PBE+U predicts that monoclinic vanadium iron oxide VFe5O8 (C2/m) has an a-axis lattice constant of 19.68 Å, a cell length b of 6.196 Å, a lattice parameter c of 5.357 Å and a lattice angle β of the conventional cell of 100.6 deg.

PBEsol predicts that rock-salt magnesium sulfide (Fm-3m) (-1.5% uniaxial strain along [001], other dimensions held) has an average nearest-neighbour interatomic distance of 2.550 Å, a minimum distance from S to its nearest neighbors of 2.550 Å and a longest S bond length in the first coordination shell of 2.589 Å.

MACE-MPA-0 (machine-learned potential) predicts that HgZnSeTe (R3m) (on the lattice of CdZnSeTe) has a lowest optical phonon frequency at Γ (imaginary shown as negative) of 26.78 cm^-1.

PBE+D3(BJ) predicts that trigonal ordered AuGaS0.25Se1.75 (P3m1) (at 2 GPa) has a DOS within ~0.4 eV of EF of 0.492 states/eV per atom.

PBE gives rhombohedral calcium nitride chloride (R-3m) (-3% uniaxial strain along [0001]) a ⟨ε∞⟩ of 4.740.

PBE0 predicts that WMoS4 (P-6m2) (-1.5% biaxial strain in the (0001) plane) has a calculated minimum direct band gap of 3.076 eV. Measurements on unstrained WMoS4 (alloy, P63/mmc) find a smallest direct gap of 1.85 eV (photoluminescence).

r2SCAN predicts that rock-salt HfN (Fm-3m) has a DOS within ~0.2 eV of EF of 0.296 states/eV per atom and an average Fermi velocity of 11.13 10⁵ m/s.

r2SCAN gives hexagonal zirconium aluminum carbide Zr2AlC (P6_3/mmc) (on the lattice of Ti2AlC) an average nearest-neighbour interatomic distance of 2.329 Å and a mean distance d_avg of the 3 nearest atoms from the Zr site of 2.178 Å.

PBE predicts that trigonal SnGe2SeTe2 (P3m1) has a calculated electronic band gap of 0.6 eV.

PET-MAD-S 1.6 (machine-learned potential) gives orthorhombic Hf3N2O3 (Cmcm) (-2.25% uniaxial strain along [100], other dimensions held) an E_strained − E_unstrained of 7.601 meV per atom and an axial stress under uniaxial loading (tensile positive) of -7.763 GPa.

PET-OMAD-S (machine-learned potential) gives zinc-blende SiGe (F-43m) (+1% uniaxial strain along [111]) an E_strained − E_unstrained of 1.046 meV per atom and an axial stress under uniaxial loading (tensile positive) of 1.487 GPa.

vdW-DF-C09 gives NaLiNb2O6 (R3) (at 2 GPa) a volume of 11 Å3/atom.